PtIr₃Ge₄ (No. 6); PBEsol; E_f: -0.4 eV per atom
Mg4SSeTe2 (Pm), at 0.5 GPa; PBE; calculated direct gap Eg,dir: 1.654 eV
MoSSe, nanosheet; r2SCAN (remark: doubtful); ionization potential: 6.2 eV
fluorite TiO2 (Fm-3m); r2SCAN; V/N: 9 Å^3/atom; vs experiment: TiO2 (P42/mnm): volume = 10.41 Å³/atom (diffraction)
cotunnite-type SrH₂; PBE; static dielectric constant ε0: 11
MgCdSe₂ (No. 156); PBEsol; V/N: 28 Å^3/atom
TiS₂ (No. 164); r²SCAN+rVV10; lowest ω_opt(Γ) (< 0 if imaginary): 148.5 cm^-1
YScTa₂O₈ (No. 3), +1.6% [010] uniaxial strain; PBEsol (remark: doubtful); electron effective mass m*: 1.68 m_e